{"compound": "ordered Hf0.5Ti0.5Si", "system": "film with its surfaces parallel to the (100) planes, approximately 7 Å thick, indexed in the ordered unit cell, with Zr on the outermost Ti sites", "method": "revPBE", "E_vac − E_VBM [eV]": 3.09}
{"compound": "TeZn (110) surface", "system": "slab thickness = 10.7 Å", "method": "HSE06@PBE", "E_vac − E_VBM [eV]": 5.63, "measured": "ionisation energy = 5.76 eV ((110) face)"}
{"compound": "ordered Ta0.25Nb0.75N", "space_group": "C2, #5", "system": "Ta_Nb^{0} (site 2 of 2), supercell size: 32 atoms, reference: pure elements", "method": "PBEsol", "E_form [eV]": 0.00}
{"compound": "tetragonal BaTiO3", "space_group": "P4mm", "system": "neutral Ti vacancy, 40-atom cell", "method": "HSE06", "calculated largest energy gap near the Fermi level [eV]": 2.354, "calculated highest occupied to lowest unoccupied eigenvalue gap [eV]": 0.000, "net spin magnetic moment per cell [Bohr magnetons]": 4, "largest atomic spin magnetic moment [Bohr magnetons]": 0.571, "measured": "undoped BaTiO3 (tetragonal, P4mm): band gap = 3.2 eV"}
{"compound": "CN5Ti6", "space_group": "P2/m, #10", "system": "P_N (site 3 of 3), dopant: P, 20%", "method": "SCAN", "near-Fermi-level density of states (DOS, window half-width ≈ 0.4 eV) [states/eV per atom]": 0.403}
{"compound": "SC16 AlAs (001) surface", "system": "slab thickness = 13.9 Å", "method": "r2SCAN", "average nearest-neighbor distance ⟨d_NN⟩ [Å]": 2.398, "vertical distance between the film's topmost and bottommost nuclei [Å]": 12.43, "smallest interatomic separation [Å]": 2.365}
{"compound": "B2CoNi (001) surface", "space_group": "P2_1/m, #11", "system": "slab thickness = 16.0 Å", "method": "LDA", "near-Fermi-level density of states (DOS, window half-width ≈ 0.2 eV) [states/eV per atom]": 0.486}
{"compound": "ordered Mg0.5Cd0.5ZnSiO4", "space_group": "C2, #5", "method": "HSE06", "remark": "doubtful: it includes the strain energy of another functional's geometry", "mixing energy relative to CdZnSiO4 and MgZnSiO4 in the I212121 structure [meV/atom]": 13.68}
{"compound": "PtNi4Al5", "space_group": "P4/mmm", "system": "(110) surface, 6.1 Å film", "method": "r2SCAN", "remark": "doubtful: it includes the strain energy of another functional's geometry", "surface formation energy [J/m^2]": 1.64}
{"compound": "NbO4Ti (100) surface", "space_group": "Cmmm, #65", "system": "slab thickness = 13.4 Å", "method": "PET-MAD-S 1.6 (machine-learned potential)", "surface formation energy [J/m^2]": 0.66}
{"compound": "ordered InSe0.5S0.5", "space_group": "P-6m2, #187", "system": "Te_Se, substitution level 1/8", "method": "PBE+D3(BJ)", "calculated largest energy gap near the Fermi level [eV]": 0.409, "calculated highest occupied to lowest unoccupied eigenvalue gap [eV]": 0.409}
{"compound": "ordered Hf0.5Ti0.5N", "space_group": "P4/mmm, #123", "system": "Bi_Hf, substitution level 1/8", "method": "PET-OMat-S (machine-learned potential)", "substitution energy [eV]": 8.13}
{"compound": "ordered In0.5GaAl0.5O3", "space_group": "R3, #146", "system": "Ge_Ga (site 2 of 2), substitution level 1/8", "method": "PBEsol", "substitution energy [eV]": 2.02}
{"compound": "AuGaLi (110) surface", "space_group": "F-43m, #216", "system": "slab thickness = 19.1 Å", "method": "PBE+D3(BJ)", "E_vac − E_F [eV]": 3.44}
{"compound": "beta-La", "system": "Vac_La^{0}, supercell size: 36 atoms, reference: pure elements", "method": "r2SCAN", "E_form [eV]": 1.43}
{"compound": "ordered Mg0.5Zn0.5O (10-10) surface", "space_group": "R-3m, #166", "system": "slab thickness = 5.2 Å", "method": "PBE0@PBE", "calculated energy band gap [eV]": 3.05, "measured": "Mg0.5Zn0.5O (alloy): band gap = 4.5 eV (film)"}